Calculated properties

| Crystal | Symmetry | Theory | FWHM of the Eu²⁺ emission band at 300 K [meV] |
|---|---|---|---|
| SrHf(BO3)2 | R-3 | a calculation of Eu²⁺'s light (r²SCAN+U ΔSCF and a learned potential's force constants) | 234 |
| apatite-type Sr5(PO4)3Cl | - | a calculation of Eu²⁺'s light (r²SCAN+U ΔSCF and a learned potential's force constants) | 217 |